Computed values

With rev-vdW-DF2, we obtain for gamma-titanium monoaluminide a mean atomic volume of 16.1 Å^3/atom.
Calculations on BiSc$_{4}$Sb$_{3}$S$_{4}$ in I4mm with r2SCAN meta-GGA yield a mean atomic volume of 23.1 Å^3/atom.
With HSE06 hybrid DFT, we obtain for intermetallic TaPd$_{2}$ in Immm a mean atomic volume of 15.5 Å^3/atom. Experiment gives it a volume of 15.36 Å³/atom (diffraction).
With PBEsol+D3(BJ), we obtain for BeCd$_{2}$Te$_{3}$ (beryllium cadmium telluride) in P3m1 a mean atomic volume of 28.7 Å^3/atom.
Calculations on RbBa$_{2}$AgBr$_{6}$ (rubidium barium silver bromide) in R3 with r²SCAN+SOC yield a mean atomic volume of 39.9 Å^3/atom.
Calculations on intermetallic TaNb$_{2}$Mo$_{3}$ in P4/mmm with HSE06 hybrid DFT yield a mean atomic volume of 16.5 Å^3/atom.
With GGA-PBEsol, we obtain for ordered PtTa$_{0.75}$Nb$_{0.25}$ in I4/mmm a mean atomic volume of 15.9 Å^3/atom.
Calculations on hexagonal diamond Sn in P63/mmc with BLYP yield a mean atomic volume of 39.6 Å^3/atom. Experimentally, Sn (I41/amd) has a volume of 27.05 Å³/atom (diffraction).
With GGA-PBEsol, we obtain for intermetallic Hf$_{4}$Nb$_{4}$InGa in Cmmm a mean atomic volume of 19.1 Å^3/atom.
With PET-MAD-S 1.6 (machine-learned potential), we obtain for InBSb$_{2}$ in P$\bar{4}$m2 a mean atomic volume of 25.5 Å^3/atom.
With HSE06+D3, we obtain for TiAs$_{2}$O$_{6}$ClF in P3 a mean atomic volume of 17.1 Å^3/atom.
Calculations on intermetallic TiIrRhPt in Pmmm (+3% strain applied along the [100] axis) with vdW-DF3-opt2 yield a mean atomic volume of 14.5 Å^3/atom.
Calculations on FrCdCl$_{3}$ (francium cadmium chloride) in Pm$\bar{3}$m with LDA+SOC yield a mean atomic volume of 27.1 Å^3/atom.
With Stillinger-Weber (force field), we obtain for CdZn$_{2}$S$_{3}$ (cadmium zinc sulfide) in I$\bar{4}$m2 (under biaxial strain of +3% in the (001) plane) a mean atomic volume of 21.9 Å^3/atom.
Calculations on ordered InP$_{0.875}$As$_{0.125}$ in R3m with GFN1-xTB (tight binding) yield a mean atomic volume of 26.8 Å^3/atom.
With rev-vdW-DF2, we obtain for In$_{3}$PBi$_{2}$ in P3m1 a mean atomic volume of 34.5 Å^3/atom.
With r2SCAN meta-GGA, we obtain for Nd$_{2}$BiO$_{2}$ (neodymium bismuth oxide) in I4/mmm a mean atomic volume of 22.5 Å^3/atom.
Calculations on Li$_{2}$SiSSe$_{2}$ in Imm2 with HSE06 hybrid DFT yield a mean atomic volume of 21.3 Å^3/atom.
Calculations on ThSi2-type yttrium disilicide in I4$_{1}$/amd (under biaxial strain of +1.5% in the (001) plane) with r2SCAN meta-GGA yield a mean atomic volume of 19.3 Å^3/atom. When unstrained YSi2 (P6/mmm) is measured, the volume is 17.71 Å³/atom (diffraction).
With rev-vdW-DF2, we obtain for Ta$_{2}$P$_{3}$ (tantalum phosphide) in P$\bar{6}$m2 a mean atomic volume of 16.8 Å^3/atom.
With r²SCAN+D3(BJ)-ATM, we obtain for ZrTi3N4O2 in Amm2 a mean atomic volume of 14.9 Å^3/atom.
With r2SCAN meta-GGA, we obtain for YScAl2N4 in R3m a mean atomic volume of 10.6 Å^3/atom.
Calculations on GaAl4P4Bi in R3m with GGA-PBEsol yield a mean atomic volume of 22.2 Å^3/atom.
Calculations on nickel disilicide (NiSi$_{2}$) in Fm$\bar{3}$m (under biaxial strain of +2.4% in the (111) plane) with GFN1-xTB (tight binding) yield a mean atomic volume of 15.3 Å^3/atom. Measurements on unstrained NiSi2 (Fm-3m) find a volume of 13.17 Å³/atom (diffraction).